CaSc2HfO6 in R-3 was studied in HSE06 hybrid DFT, where its calculated band gap equals 6.26 eV.
Within BLYP+D3(BJ), Mg2SeTe in P3m1 is found to have a calculated band gap of 2.11 eV.
Within SOGGA, VRuPtAu in No. 47 (under biaxial strain of +3% in the (100) plane) is found to have a calculated band gap of 0.00 eV.
Within LC-ωPBE, SrCa3S4 in No. 123 is found to have a calculated band gap of 8.39 eV.
hexagonal Gd2O3 in No. 164 (under biaxial strain of -3.6% in the (10-10) plane) was studied in PBEsol+SOC, where its calculated band gap equals 2.97 eV. Experimentally, unstrained Gd2O3 (Ia-3) has a band gap of 5.4 eV (at an unstated temperature).
W3VCN in No. 44 (under biaxial strain of +3% in the (010) plane) was studied in PBEsol+DMFT, where its calculated band gap equals 0.00 eV.
Within HSE06 hybrid DFT, AgAlGeS4 in I-4 is found to have a calculated band gap of 3.21 eV.
Within r2SCAN meta-GGA, ZnRh3 in No. 187 is found to have a calculated band gap of 0.00 eV.
Within HSE06 hybrid DFT, FeSi-type PtAl (under biaxial strain of +0.8% in the (111) plane) is found to have a calculated band gap of 0.00 eV. Experiment gives unstrained PtAl (cubic chiral B20 (FeSi type), P213) a band gap of 0 eV (metallic, no gap).
BeCd2Zn2Se5 in No. 44 was studied in TPSS, where its calculated band gap equals 1.30 eV.
Within r2SCAN meta-GGA, Li3NbO4 in No. 139 (under biaxial strain of -1.5% in the (110) plane) is found to have a calculated band gap of 1.57 eV.
Within DFT-LDA, MgCdTe2 in No. 115 is found to have a calculated band gap of 1.20 eV.
Within PBE0-1/3, Zn5SeTe4 in No. 82 is found to have a calculated band gap of 3.35 eV.
BaCaAu2P2 in No. 164 was studied in HSE06 hybrid DFT, where its calculated band gap equals 0.00 eV.
In2GeBi2 in No. 12 (at the lattice parameters of In2SnBi2) was studied in BLYP, where its calculated band gap equals 0.00 eV.
VNi2Ga3 in No. 123 was studied in HSE06 hybrid DFT, where its calculated band gap equals 0.00 eV.
Within GGA-PBEsol, LaAg4Si2 in No. 139 is found to have a calculated band gap of 0.00 eV.
LuMgNO in No. 123 was studied in HSE06 hybrid DFT, where its calculated band gap equals 2.09 eV.
Within r2SCAN+rVV10, SrNbNiAs2 in No. 119 is found to have a calculated band gap of 0.00 eV.
Within HSE06 hybrid DFT, wurtzite ZnO in No. 186 (under +1.8% shear between [1-100] and [11-20]) is found to have a calculated band gap of 2.47 eV. When unstrained ZnO (P63mc) is measured, the band gap is 3.2 eV (300 K).
Within HSE06 hybrid DFT, HfMoGe in No. 62 (under biaxial strain of +3% in the (100) plane) is found to have a calculated band gap of 0.00 eV.
NaYOsH6 in No. 216 was studied in HSE06 hybrid DFT, where its calculated band gap equals 4.08 eV.
Within HSE06 hybrid DFT, WTaRh6 in P-6m2 is found to have a calculated band gap of 0.00 eV.
Within rSCAN, Ni2AuCu3 in No. 123 is found to have a calculated band gap of 0.00 eV.
Within SOGGA, Hf2CS MAX phase is found to have a calculated band gap of 0.00 eV.
half-Heusler TiCoSb in F-43m (+0.75% biaxial strain in the (001) plane) was studied in GW (G0W0@PBE), where its calculated band gap equals 1.40 eV.
TaIrPtNi in Pmmm was studied in r2SCAN+rVV10, where its calculated band gap equals 0.00 eV.
Within GW (G0W0@r2SCAN), Ba2Te2SeS in No. 1 (under biaxial strain of -1.2% in the (001) plane) is found to have a calculated band gap of 1.75 eV.
Within HSE03, spinel CdIn2O4 (under biaxial strain of -1% in the (110) plane) is found to have a calculated band gap of 2.32 eV.
Mg4TaNbN6 in No. 8 (under biaxial strain of +2.4% in the (100) plane, other dimensions fixed) was studied in r2SCANh, where its calculated band gap equals 3.88 eV.
Al4Se3Po2 in No. 12 was studied in HSE06 hybrid DFT, where its calculated band gap equals 0.00 eV.
Within HSE06 hybrid DFT, Cu2ZnGeTe3S in No. 8 (uniaxially strained by +1.2% along [010]) is found to have a calculated band gap of 0.50 eV.